Q: What does DFT-PBEsol give for β-CrPO4 in Cmcm, #63 (+1.5% (001) biaxial strain) (remark: not the ground state)?
A: The magnetic moment is 0.50 μB per atom.

Task: estimate the DFT-PBE result for hexagonal intermetallic Fe3Al4Sn6 in P6_3/mmc, #194.
Answer: magnetic moment 0.00 μB per atom

Task: estimate the DFT-PBEsol result for orthorhombic intermetallic MnFeCoNi in Amm2, #38.
Answer: magnetic moment 2.12 μB per atom
As measured, MnFeCoNi (fcc, Fm-3m) has a saturation moment per atom of 0.19 μB (as-cast, not at 0 K).

Q: What does WC give for orthorhombic vanadium niobium oxide VNbO4 in Cmmm, #65?
A: The magnetic moment is 0.31 μB per atom.

Q: What does DFT-PBEsol give for Cs2AuMnCl6 in P-3m1 (at 2 GPa)?
A: The magnetic moment is 0.42 μB per atom.

Task: estimate the DFT-PBEsol result for cubic strontium zinc osmium oxide Sr2ZnOsO6 in Fm-3m, #225 (at the lattice parameters of Sr2CdOsO6).
Answer: magnetic moment 0.20 μB per atom

Q: What does DFT-PBEsol give for orthorhombic intermetallic Fe2CoPt3Ni2 in Cmmm, #65?
A: The magnetic moment is 1.27 μB per atom.

Q: What does AM05 give for MgCr2Te4 in Fd-3m (at 5 GPa)?
A: The magnetic moment is 0.86 μB per atom.

Task: estimate the DFT-PBE result for K2NiF4-type Sr2CrO4.
Answer: magnetic moment 0.29 μB per atom

Q: What does DFT-PBEsol give for trigonal intermetallic Co3Ni4Sn4 in P3m1, #156?
A: The magnetic moment is 0.03 μB per atom.

Task: estimate the HSEsol result for cubic sodium osmium bromide Na2OsBr6 in Fm-3m, #225.
Answer: magnetic moment 0.22 μB per atom

Task: estimate the DFT (r2SCAN) result for FeCoTe3O8 in C2.
Answer: magnetic moment 0.00 μB per atom

Task: estimate the RPBE result for CrFeHgZn in P4mm (remark: not the ground state; doubtful: it relaxed to a cell whose proportions differ from the given one's by over 8%).
Answer: magnetic moment 1.59 μB per atom

Q: What does DFT-PBE give for monoclinic tantalum vanadium sulfide TaVS5 in Pm, #6?
A: The magnetic moment is 0.04 μB per atom.

Task: estimate the DFT-PBEsol result for cubic europium sulfide EuS in Fm-3m, #225.
Answer: magnetic moment 3.45 μB per atom
Experiment gives it a saturation moment per atom of 3.44 μB (NaCl type, 0 K).

Q: What does DFT-PBEsol give for monoclinic molybdenum chromium antimonide MoCrSb4 in P2/m, #10 (-1.5% (001) biaxial strain, out-of-plane dimension fixed)?
A: The magnetic moment is 0.00 μB per atom.

Task: estimate the DFT-PBE result for rhombohedral silver chromium telluride AgCrTe2 in R3m, #160.
Answer: magnetic moment 0.75 μB per atom

Q: What does DFT (r2SCAN) give for trigonal Ba3 Co1 Ge5 O14 in P321, #150?
A: The magnetic moment is 0.13 μB per atom.

Task: estimate the DFT-PBEsol result for hexagonal MnPtGa in P6_3/mmc, #194.
Answer: magnetic moment 1.21 μB per atom
Measurements on it find a net moment of 1.1 μB/atom (saturated by a field of about 0.5 T along c, from 2 to 50 K, by magnetometry, on a single crystal).

Q: What does DFT (r2SCAN) give for orthorhombic strontium vanadium fluoride SrVF6 in Cmme, #67?
A: The magnetic moment is 0.12 μB per atom.

Task: estimate the DFT-PBEsol result for hexagonal Laves phase HfFe2.
Answer: magnetic moment 0.97 μB per atom
When HfFe2 (Fd-3m) is measured, the saturation moment per atom is 1.12 μB (4.2 K, saturation magnetization).

Q: What does PBE+D3(BJ) give for hexagonal Mo1 S2 Se2 V1 in P-6m2, #187 (+2.4% (0001) biaxial strain, out-of-plane dimension fixed)?
A: The magnetic moment is 0.15 μB per atom.

Q: What does vdW-DF-C09 give for rhombohedral intermetallic Fe3In2 in R-3m, #166 (-0.5% (0001) biaxial strain)?
A: The magnetic moment is 1.16 μB per atom.

Task: estimate the revPBE result for cubic intermetallic Fe3Co in Pm-3m, #221.
Answer: magnetic moment 2.34 μB per atom
Experimentally, Fe3Co (phase not stated) has a saturation moment per atom of 2.5 μB (approximate peak value of Fe-Co alloys near this composition).